Al₅InAs₆ (#1), Si replacing Al (site 4 of 5), 1 in every 10 substituted / r²SCAN / theoretical largest energy gap near the Fermi level: 1.107 eV / theoretical energy separation between the highest filled and lowest empty states: 0.000 eV
B20 NiSi (P213), (001) surface, 9.0 Å film / GGA-PBE / surface formation energy: 0.84 J/m^2
ordered Ge₀.₂₅Si₀.₇₅ (#6), neutral Si monovacancy (site 3 of 9), 24-site supercell / r²SCAN / theoretical energy separation between the highest filled and lowest empty states: 0.000 eV
1T-NbSe₂ (#164) / r²SCAN / density of states within about 0.2 eV of the Fermi energy: 0.522 states/eV per atom / mean Fermi speed: 5.266 10⁵ m/s
Al₅Ni₃Co₂ (#65), neutral Al antisite on the Ni site (site 1 of 2), 40-site supercell / GGA-PBE / density of states within about 0.4 eV of the Fermi energy: 0.467 states/eV per atom
Si-I (110), H-terminated 7.7 Å slab / HSE / E_vac − E_VBM: 5.17 eV
zinc-blende CdTe (F-43m) / DFT-LDA / mean atomic volume: 33.1 Å^3/atom; vs lab value: volume 34.01 Å³/atom (diffraction)
β-SnF₂ (001) (#19), 8.2 Å thick layer / GGA-PBEsol (remark: doubtful: the cells may differ in a second way, such as a distortion that only some of them made, so their differences needn't come from the stated change) / electron affinity (EA): 2.19 eV
AgW₄ (110) (#139), 6.8 Å thick layer / MACE-MPA-0 (machine-learned potential) / surface formation energy: 2.25 J/m^2
monoclinic Cr₃Se₄ (001) (#12), 11.4 Å thick layer / GGA-PBEsol (remark: doubtful: it includes the strain energy of another functional's geometry) / surface formation energy: 1.23 J/m^2
ordered NaAlSi₀.₅Ge₀.₅ (#99), neutral Na antisite on the Ge site, 24-site supercell / GGA-PBE / avg. 1NN radial relaxation around the defect (+ outward, − inward): -0.011 angstrom / greatest distance moved by any host atom: 0.352 angstrom
ordered Sn₀.₅Si₀.₅O₂ (#20), neutral Cu interstitial, 24-atom supercell, elemental reference states / revTPSS (remark: doubtful: it includes the strain energy of another functional's geometry) / ΔE_f: 2.05 eV
Ge₅Si (100) (#44), H-terminated 4.0 Å slab / GGA-PBEsol / γ (relative to bulk and molecular H₂): 0.317 J/m^2
ordered Hf₀.₅Zr₀.₃₇₅Ti₀.₁₂₅S₂ (#164) / PBE+D3(BJ) / theoretical energy gap: 0.41 eV
MoW₂Si₆ (#12), As replacing Si (next to 3 Mo, 5 Si and 2 W), 1 in every 18 substituted / LAK / density of states within about 0.4 eV of the Fermi energy: 0.133 states/eV per atom
Al₂ZnO₄ spinel (#227), neutral Zn monovacancy, 28-site supercell / r²SCAN / avg. 1NN radial relaxation around the defect (+ outward, − inward): 0.098 angstrom / greatest distance moved by any host atom: 0.109 angstrom
Pb₃SSeTe (112̄0) (#156), 6.6 Å thick layer / GGA-PBE / E_vac − E_VBM: 4.64 eV
Sn2GeSiO8 (Cmm2) / DFT-LDA / cell parameter a: 6.350 angstrom / unit-cell edge length b: 6.366 angstrom / lattice constant c: 5.997 angstrom
Al₅CuMo₂ (#123) / PW91+SOC / density of states within about 0.4 eV of the Fermi energy: 0.182 states/eV per atom
PtFeSb (#189) / MACE-MPA-0 (machine-learned potential) / mean atomic volume: 17.1 Å^3/atom
Pt₃PdSiGe₃ (#107) / PET-OMAD-S (machine-learned potential) / E_form: -0.48 eV/atom
rutile IrO₂ (001), 4.8 Å thick layer / GGA-PBE / surface formation energy: 2.56 J/m^2
PtCoGeSi (100) (#31), 5.2 Å thick layer / GGA-PBE / density of states within about 0.2 eV of the Fermi energy: 0.573 states/eV per atom
V2B3 (Cmcm), C substituting for B (site 3 of 3), 8.33% C / GGA-PBE / density of states within about 0.4 eV of the Fermi energy: 0.439 states/eV per atom
SiO₂ (010) (#33), 14.2 Å thick layer / GGA-PBE / E_vac − E_VBM: 8.05 eV; vs lab value: SiO2 (amorphous): ionisation energy 9.4 eV
ordered Mg₀.₄Hg₀.₆S₀.₂Te₀.₈ (#8), neutral Mg monovacancy (next to 4 Te), 30-site supercell / HSE03 (remark: doubtful: the step to a band edge, which was taken from another method's bands, may not hold here) / theoretical largest energy gap near the Fermi level: 0.626 eV / theoretical energy separation between the highest filled and lowest empty states: 0.000 eV
vacancy-ordered double perovskite PtCs₂Br₆ (110), 7.5 Å thick layer / PET-OMat-S (machine-learned potential) / surface formation energy: 0.06 J/m^2
Cd2SnO4, (010) film, about 10 Å thick, with Zn for the outermost Cd / PBEsol+U / electron affinity (EA): 5.68 eV
A-type Y2O3 (P-3m1), (0001) surface, 5.8 Å film / DFT-LDA / E_vac − E_VBM: 6.69 eV
B2 AlNi (110), 6.1 Å thick layer / GGA-PBE / density of states within about 0.2 eV of the Fermi energy: 0.495 states/eV per atom
In₆Se₅S (#8), nanosheet, 2-layer-thick film / DFT-LDA (remark: doubtful) / E_vac − E_VBM: 5.77 eV
W3Al5 (Pmmm), Cd substituting for Al (site 3 of 4), 20% Cd / r²SCAN / cell parameter a: 3.529 angstrom / unit-cell edge length b: 4.184 angstrom / lattice constant c: 8.578 angstrom / average distance from the impurity site to the 12 nearest atoms: 2.890 angstrom / change in average atomic volume: 5.363 %